Within HSE12s+SOC, Ti5MoSi2 [P-4m2, No. 115] is found to have a calculated electronic band gap of 0.00 eV.
Within HSE06, PtSeTe [P3m1, No. 156] is found to have a calculated electronic band gap of 0.00 eV.
Within PBEsol, Ba2Ni3 [P-3m1, No. 164] is found to have a calculated electronic band gap of 0.00 eV.
Within HSE06, Rh3PtGa2 [P2/m] is found to have a calculated electronic band gap of 0.00 eV.
ZnCd2Al3Bi3S3 [Cm, No. 8] was studied in PBEsol, where its calculated electronic band gap equals 0.00 eV.
NbRuAs [F-43m] (on the lattice of NbRuSb) was studied in optB88-vdW, where its calculated electronic band gap equals 0.44 eV.
As measured, unstrained BaSi2 (Pnma) has a band gap of 1.24 eV (diffuse reflectance). Within HSE06, trigonal BaSi2 [P-3m1, No. 164] (-2.25% biaxial strain in the (11-20) plane) is found to have a calculated electronic band gap of 0.00 eV.
Sr4ZrPb3O12 [P-1, No. 2] was studied in optB88-vdW, where its calculated electronic band gap equals 1.41 eV.